Simulation summary

| crystal | space group | case | theory | result | experiment |
|---|---|---|---|---|---|
| rock-salt HfN | Fm-3m | -3.6% biaxial strain in the (110) plane, other dimensions held | PBEsol | density of states within about 0.2 eV of the Fermi energy 0.275 states/eV per atom; average electron speed at the Fermi level 11.49 10⁵ m/s; intraband plasma frequency ω_p (isotropic average) 9.753 eV; (ρλ)_avg over directions 6.197 10⁻¹⁶ Ω m²; strain energy per atom 67.95 meV atom⁻¹; average in-plane normal stress (+ tensile, − compressive) -29.10 GPa | HfN (Fm-3m): plasma energy 8.09 eV (film, 295 K, Drude-Lorentz fit to published optical spectra) |
| rock-salt ScN | Fm-3m | +0.8% uniaxial strain along [110] | WC | density of states within about 0.2 eV of the Fermi energy 0.028 states/eV per atom | - |
| AlAg | P3m1 | - | PBEsol | density of states within about 0.2 eV of the Fermi energy 0.267 states/eV per atom; average electron speed at the Fermi level 8.652 10⁵ m/s; intraband plasma frequency ω_p (isotropic average) 6.819 eV; ω_p (basal plane) 6.936 eV; intraband plasma frequency ω_p (E ∥ c) 6.580 eV; (ρλ)_avg over directions 11.46 10⁻¹⁶ Ω m² | - |
| hcp Cd | - | +3% shear strain between [0001] and [11-20] | r2SCAN | density of states within about 0.2 eV of the Fermi energy 0.230 states/eV per atom; average electron speed at the Fermi level 13.75 10⁵ m/s; intraband plasma frequency ω_p (isotropic average) 7.869 eV; (ρλ)_avg over directions 12.55 10⁻¹⁶ Ω m²; strain energy per atom 0.700 meV atom⁻¹; σ_shear 0.433 GPa | - |